Formula	Symmetry	System	experimental value	Method	Remark	Result
tetragonal RhPb2(101) surface	I4/mcm	d_slab = 8.8 Å	-	RPBE	-	average DOS within approximately ±0.2 eV of the Fermi level 0.574 states/eV per atom
2H-silver	-	-	volume = 17.81 Å³/atom (diffraction)	WC	-	mean atomic volume 16.8 Å³ per atom
rhombohedral TiSn3S8	R-3m	P_S center (next to 2 Sn and 1 Ti), substituted fraction x = 1/16	-	LDA	doubtful	total spin moment per cell 0.002 μ_B; maximum spin magnetic moment on a single atom 0.001 μ_B
orthorhombic RuCuAl2	Cmme	-	-	r2SCAN	doubtful: it includes the strain energy of another functional's geometry	formation energy from the elements -0.54 eV/atom
ZrMoS4	R3m	Hf substituting for Zr, 1 in 4	-	PBE+D3(BJ)	-	ΔE_sub 0.00 eV
orthorhombic PtNiF4	Cmmm	Cu_Ni center, substituted fraction x = 1/4	-	PBEsol	-	total spin moment per cell 0.992 μ_B; maximum spin magnetic moment on a single atom 1.407 μ_B
PVO4	I-4	(100) surface, 5.2 Å film	-	WC	doubtful: it includes the strain energy of another functional's geometry	specific surface energy 0.31 J m⁻²
monoclinic Al5CuNi4	C2/m	-	-	PBE	-	Cu–neighbour distance averaged over the 10 closest atoms 2.550 angstrom; Ni–neighbour distance averaged over the 10 closest atoms 2.529 angstrom
orthorhombic ordered Sn0.5Si0.5O2(010) surface	Cmmm	d_slab = 9.7 Å	-	HSE06@PBE	-	calculated minimum direct energy gap 3.158 eV
rhombohedral ScLaBiAlO6	R3	-	-	HSEsol	doubtful: it includes the strain energy of another functional's geometry	mixing energy relative to ScBi2AlO6 and ScLa2AlO6 in the R3 structure 10.72 meV atom⁻¹
half-Heusler ZrCoSb	-	-	-	PBEsol	-	calculated band-gap energy 1.07 eV
orthorhombic GaAl2As3(010) surface	Imm2	d_slab = 6.0 Å	-	PBEsol	-	VBM depth below vacuum 5.19 eV
BaSrHfZrO6	I-4	(100) surface, 11.7 Å film	-	MACE-MPA-0 (machine-learned potential)	-	specific surface energy 1.07 J m⁻²
trigonal PtSeTe	P3m1	-	-	PBEsol	-	average DOS within approximately ±0.4 eV of the Fermi level 0.343 states/eV per atom
TiW2	Fmmm	(100) surface, 6.3 Å film	-	PET-MAD-S 1.6 (machine-learned potential)	-	specific surface energy 3.43 J m⁻²
rhombohedral GeBi2Te4	R-3m	-	band gap = 0.2 eV	optB86b-vdW	-	calculated band-gap energy 0.52 eV
orthorhombic NiAuSn8(010) surface	C222	d_slab = 11.6 Å	-	PBE	-	mean nearest-neighbor separation 2.728 angstrom; slab thickness d between the centres of the outermost atoms 8.604 angstrom; minimum atomic pair distance r_min 2.657 angstrom
hcp ruthenium(10-10) surface	P63/mmc	d_slab = 9.3 Å	-	PW91	doubtful: it includes the strain energy of another functional's geometry	specific surface energy 3.11 J m⁻²
monoclinic HfTiNb4Mn2P4	Pm	-	-	PBEsol	-	average DOS within approximately ±0.4 eV of the Fermi level 0.607 states/eV per atom; electron spin polarization in an energy window around E_F 0.16 %; maximum spin magnetic moment on a single atom 1.853 μ_B; mixing energy relative to HfNb2MnP2 and TiNb2MnP2 in the Pmn21 structure 2.253 meV atom⁻¹
hexagonal InGaSSe	P63mc	ultrathin sheet, 1-layer-thick film	-	PBE+D3(BJ)	-	E_vac − E_CBM 4.50 eV
cubic CaTaFe4	F-43m	Hf_Ta center, substituted fraction x = 1/4	-	PBEsol	-	average DOS within approximately ±0.4 eV of the Fermi level 0.829 states/eV per atom; electron spin polarization in an energy window around E_F -0.39 %; total spin moment per cell 22.57 μ_B; maximum spin magnetic moment on a single atom 1.667 μ_B
trigonal TiPbS2Se2	P3m1	Sb_Pb center, substituted fraction x = 1/4	-	r²SCAN+rVV10	doubtful: it includes the strain energy of another functional's geometry	ΔE_sub -0.60 eV
hexagonal ThRu3B2	P6/mmm	-	-	PBEsol	-	bulk modulus B_0 250 GPa
Pt2S2SeTe	P3m1	Cl substituting for S (site 2 of 2), 1 in 8	-	PBE	doubtful: it includes the strain energy of another functional's geometry	ΔE_sub 0.34 eV
δ-gallium selenide	-	ultrathin sheet, 3-layer slab	GaSe (phase not stated): ionisation energy = 5.4 eV	PBEsol+D3(BJ)	-	VBM depth below vacuum 5.33 eV
sphalerite zinc telluride	-	-	band gap = 2.26 eV (cubic, 300 K)	HSE06@PBE	-	calculated band-gap energy 1.90 eV
triclinic AlCu	P-1	Zn_Al center (next to 5 Al and 6 Cu), substituted fraction x = 1/15	-	PBE	doubtful: it includes the strain energy of another functional's geometry	ΔE_sub 0.12 eV
monoclinic SnSi4C3Ge2	Cm	-	-	PET-OMat-S (machine-learned potential)	-	formation energy from the elements 0.25 eV/atom
omega-tungsten diboride	-	V_W× center, B-rich environment, 48 atoms per supercell	-	PET-MAD-S 1.6 (machine-learned potential)	-	formation energy E_f 0.77 eV
monoclinic HfSnS2Se2	Pm	ultrathin sheet, 1-layer-thick film	-	PBE+D3(BJ)	-	mean nearest-neighbor separation 2.578 angstrom; vertical height h between the lowest and highest atoms 3.102 angstrom; lattice constant a 3.684 angstrom; unit-cell parameter b 6.525 angstrom
Mn5Si3-type pentatantalum trisilicide	-	Mo_Ta center (8-fold site), substituted fraction x = 1/20	-	PET-OMat-S (machine-learned potential)	-	ΔE_sub 0.12 eV
hexagonal HfWN2	P-6m2	-	-	MACE-MPA-0 (machine-learned potential)	without LO-TO splitting	highest optical phonon frequency at Γ 431 1/cm